Compound & Symmetry & Theory & Atomic volume [Å³ per atom] & experiment \\
\hline
MgTe & Pmmn & DFT (PBEsol) & 35.8 & MgTe (P63mc): volume = 32.42 Å³/atom (diffraction) \\
TaV5Si2 & P-4m2 & PET-OMat-S (machine-learned potential) & 13.7 & - \\